DFT results

Q: What does DFT-PBEsol give for V_O⁰ (next to 3 Zr) in Zr₃SiO₈ [Cmmm, orthorhombic] (24-atom simulation cell, with respect to the elemental phases)?
A: The formation energy is 6.30 eV.

Q: What does DFT-PBEsol give for a neutral N vacancy in rock-salt ScN [Fm-3m] (54-atom cell, Sc-rich)?
A: The formation energy is -0.77 eV.

Task: estimate the r²SCAN+rVV10 result for H_O in bixbyite Ga₂O₃ (1-in-24 replacement).
Answer: substitution energy 5.83 eV

Q: What does optB88-vdW give for V_Sn⁰ (site 2 of 2) in TaSn₄S₁₀ [P-3m1, trigonal] (supercell of 45 atoms)?
A: The density of states within about 0.4 eV of the Fermi level is 0.423 states/eV per atom.

Q: What does DFT-r2SCAN give for ThScAs₂ [P4/mmm, tetragonal]?
A: The volume is 24.7 Å³/atom.

Task: estimate the PET-OMat-S (machine-learned potential) result for Sb_Sn (next to 1 Ge and 3 Si) in Sn₂Ge₅Si [P3m1, trigonal] (1-in-8 replacement).
Answer: substitution energy 0.29 eV

Q: What does DFT-r2SCAN give for V_As⁰ (next to 1 Ga and 3 In) in In₂GaAlAs₄ [R3m, rhombohedral] (supercell of 32 atoms)?
A: The computed gap between filled and empty levels is 0.000 eV.

Q: What does DFT-PBEsol give for a wurtzite InN(11-20) slab (7.1 Å thick film)?
A: The mean distance to the nearest neighbour is 2.093 Å, the distance between the film's outermost nuclei is 5.384 Å and the shortest distance between two atoms is 2.058 Å.

Task: estimate the DFT-PBEsol result for Hg_Ga (site 3 of 3) in Ga₃AlN₃P [P3m1, trigonal] (1-in-12 replacement).
Answer: density of states within about 0.4 eV of the Fermi level 0.069 states/eV per atom

Task: estimate the PET-OMat-S (machine-learned potential) result for the (001) face of galena (PbS) (12.0 Å thick film).
Answer: surface energy 0.13 J/m2

Task: estimate the rVV10 result for SnPbGe2Se4 [Pm].
Answer: formation energy -0.37 eV/atom

Q: What does DFT-PBEsol give for a C16 Zr₂Fe(101) slab (10.4 Å thick film)?
A: The work function is 3.81 eV.

Q: What does DFT-PBEsol give for the (0001) surface of RuIr2 [P-3m1] (13.4 Å film) (remark: doubtful: it includes the strain energy of another functional's geometry)?
A: The surface energy is 2.45 J/m2.

Q: What does DFT-PBE give for TaMo₂ [Fmmm, orthorhombic]?
A: The density of states within about 0.2 eV of the Fermi level is 0.534 states/eV per atom and the mean Fermi velocity is 7.292 10⁵ m/s.

Q: What does SevenNet-l3i5 (machine-learned potential) give for HgZn₂O₃ [Cm, monoclinic]?
A: The formation energy is -0.95 eV/atom.

Q: What does DFT-PBEsol give for Ni₃Sn₂Bi₂ [C2/m, monoclinic]?
A: The volume is 19.0 Å³/atom.

Q: What does DFT (LDA) give for a MgZn₂O₃(11-20) slab [P3m1, trigonal] (4.8 Å thick film)?
A: The computed band gap is 1.92 eV.
Experimentally, MgZn2O3 (alloy, P63mc) has a band gap of 3.99 eV (film, optical transmission).

Q: What does DFT-PBEsol give for B_Si (next to 1 Ge and 3 Sn) in Sn₃Ge₉Si₄ [P3m1, trigonal] (dopant: B, 8.33%)?
A: The computed gap between filled and empty levels is 0.000 eV.

Q: What does DFT-PBEsol give for Si_Al in GaAlP₂ [I-42d, tetragonal] (1-in-8 replacement)?
A: The lattice constant a is 5.476 Å, the lattice constant c is 10.73 Å, the mean distance from the doped site to its 4 nearest neighbours is 2.279 Å and the change in volume per atom is -0.946 %.

Task: estimate the DFT-HSE06 result for a two-dimensional crystal of TiS₃.
Answer: electron affinity 4.65 eV

Task: estimate the HSE06@PBE result for an AlInN₂(110) slab [P4/mmm, tetragonal] (4.4 Å thick film).
Answer: computed smallest direct gap 2.533 eV
In experiments on Al0.5In0.5N (alloy, wurtzite, P63mc), the optical gap is 2.56 eV (film, sputtered on sapphire, degenerate n-type 10^20-10^21 cm-3, Burstein-Moss shifted).

Task: estimate the HSEsol result for Li₂TaNbO₆ [R3, rhombohedral].
Answer: computed widest gap near the Fermi level 5.007 eV and computed gap between filled and empty levels 5.007 eV

Q: What does optB86b-vdW give for L11 NiCu?
A: The mean Fermi velocity is 3.615 10⁵ m/s.

Task: estimate the DFT-PBEsol result for WRuO₄ [Cmmm, orthorhombic].
Answer: lattice constant a 6.766 Å, lattice constant b 6.841 Å, lattice constant c 2.783 Å, density 8.997 g/cm³, mean distance to the nearest neighbour 1.959 Å and shortest distance between two atoms 1.927 Å

Task: estimate the rev-vdW-DF2 result for RuFeBr₆ [R3, rhombohedral] (remark: doubtful).
Answer: computed band gap 0.00 eV

Task: estimate the DFT (LDA) result for the (11-20) surface of InAlNSb [P3m1] (5.8 Å film) (remark: doubtful).
Answer: work function 4.94 eV

Task: estimate the DFT-PBEsol result for a SrSbBr(100) slab [Fdd2, orthorhombic] (3.7 Å thick film) (remark: doubtful: the cells may differ in a second way, such as a distortion that only some of them made, so their differences needn't come from the stated change).
Answer: electron affinity 3.00 eV

Task: estimate the DFT-PBE result for Ga2SiO5 [Pnma].
Answer: computed widest gap near the Fermi level 3.138 eV and computed gap between filled and empty levels 3.138 eV

Q: What does DFT (LDA) give for Scᵢ⁰ in ScYN₂ [P4/mmm, tetragonal] (32-atom simulation cell, with respect to the elemental phases) (remark: doubtful: it includes the strain energy of another functional's geometry)?
A: The formation energy is 3.77 eV.

Task: estimate the AM05 result for Pb substituting for Al (site 2 of 5) in Al5P2As3 [R3m] (1 in 20) (remark: doubtful: the moment doesn't fit the electron count, so bands are partly filled on this k-mesh).
Answer: computed widest gap near the Fermi level 0.503 eV and computed gap between filled and empty levels 0.000 eV

Q: What does DFT (LDA) give for a L12 PtNi₃(111) slab [Pm-3m, cubic] (6.2 Å thick film)?
A: The work function is 5.31 eV.

Task: estimate the DFT-PBEsol result for Sc₃BTl [Pm-3m, cubic] (remark: doubtful).
Answer: density of states within about 0.4 eV of the Fermi level 0.791 states/eV per atom